{"compound": "Cs2NaLuF6", "space_group": "Fm-3m", "method": "r²SCAN0", "volume [Å³/atom]": 17.9}
{"compound": "NaBiF6", "space_group": "R-3", "method": "r²SCAN+rVV10", "volume [Å³/atom]": 14.7, "experiment": "volume 16.36 Å³/atom (diffraction)"}
{"compound": "Li2 N2 Si1", "space_group": "P-3m1", "method": "HSE06", "volume [Å³/atom]": 7.8}
{"compound": "Na2FeCuAs2 (sodium iron copper arsenide)", "space_group": "Ibam", "method": "r2SCAN", "volume [Å³/atom]": 18.8}
{"compound": "K2CrOsO6", "space_group": "Fm-3m", "method": "r2SCAN", "volume [Å³/atom]": 11.4}
{"compound": "intermetallic TiPtGa", "space_group": "P63/mmc", "method": "r²SCAN+rVV10", "volume [Å³/atom]": 15.1}
{"compound": "CsInBr3", "space_group": "P21/c", "method": "r²SCAN+rVV10", "volume [Å³/atom]": 36.9}
{"compound": "ZrOs", "space_group": "Pm-3m", "method": "r2SCAN", "volume [Å³/atom]": 17.5, "experiment": "volume 17.37 Å³/atom (diffraction)"}
{"compound": "GdCu2", "space_group": "Imma", "method": "r²SCAN+rVV10", "volume [Å³/atom]": 17.6}
{"compound": "VO2 (vanadium dioxide)", "space_group": "R-3", "method": "r2SCAN", "volume [Å³/atom]": 12.8, "experiment": "VO2 (P21/c): volume 9.79 Å³/atom (diffraction)"}
{"compound": "Th(SeO3)2", "space_group": "C2/c", "method": "r2SCAN", "volume [Å³/atom]": 16.2}
{"compound": "K3Ac2Te4I", "space_group": "P21/m", "method": "r²SCAN+rVV10", "volume [Å³/atom]": 49.3}
{"compound": "MgCoWCl7 (magnesium cobalt tungsten chloride)", "space_group": "P2/c", "method": "r²SCAN+U+rVV10", "volume [Å³/atom]": 26.3}
{"compound": "ScMnSi (scandium manganese silicide)", "space_group": "P-62m", "method": "PBE", "volume [Å³/atom]": 15.7}
{"compound": "Nb2Si (niobium silicide)", "space_group": "I4/mcm", "method": "r2SCAN", "volume [Å³/atom]": 16.3}
{"compound": "HfBr4", "space_group": "P2/c", "method": "r²SCAN+rVV10", "volume [Å³/atom]": 31.7}
{"compound": "Li2MgHfS4", "space_group": "I-4m2", "method": "r2SCAN", "volume [Å³/atom]": 17.6}
{"compound": "intermetallic Eu2IrIn", "space_group": "Fm-3m", "method": "r2SCAN", "volume [Å³/atom]": 24.8}
{"compound": "MgMnF3 (magnesium manganese fluoride)", "space_group": "Pm-3m", "method": "r²SCAN+U", "volume [Å³/atom]": 12.8}
{"compound": "B1 Ge2 Ir3 Mn3", "space_group": "P-62m", "method": "r2SCAN", "volume [Å³/atom]": 13.1}
{"compound": "intermetallic ZrMoPd6", "space_group": "P63/mmc", "method": "r2SCAN", "volume [Å³/atom]": 15.6}
{"compound": "TlNdS2 (thallium neodymium sulfide)", "space_group": "R-3m", "method": "r2SCAN", "volume [Å³/atom]": 28.2}
{"compound": "Br6 Cs2 Ge1 Ni1", "space_group": "R3m", "method": "r2SCAN", "volume [Å³/atom]": 33.0}
{"compound": "NaZnN", "space_group": "P63mc", "method": "r2SCAN", "volume [Å³/atom]": 14.3}
{"compound": "Na4NiTaO6", "space_group": "C2", "method": "r²SCAN+U", "volume [Å³/atom]": 11.2}
{"compound": "GdCmO3", "space_group": "P-3m1", "method": "r2SCAN", "volume [Å³/atom]": 14.6}
{"compound": "CsMnO2 (cesium manganese oxide)", "space_group": "I-42d", "method": "r2SCAN", "volume [Å³/atom]": 18.7}
{"compound": "F6 H1 Lu2 Na1", "space_group": "C2/m", "method": "r2SCAN", "volume [Å³/atom]": 12.4}
{"compound": "intermetallic Lu2Pt3Au3", "space_group": "R-3m", "method": "r2SCAN", "volume [Å³/atom]": 17.8}
{"compound": "ScGaS2 (scandium gallium sulfide)", "space_group": "R-3m", "method": "r2SCAN", "volume [Å³/atom]": 21.0}
{"compound": "CsInBr2 (cesium indium bromide)", "space_group": "Amm2", "method": "r²SCAN+rVV10", "volume [Å³/atom]": 35.7}
{"compound": "Na2PdP (sodium palladium phosphide)", "space_group": "R3m", "method": "PBEsol", "volume [Å³/atom]": 19.2}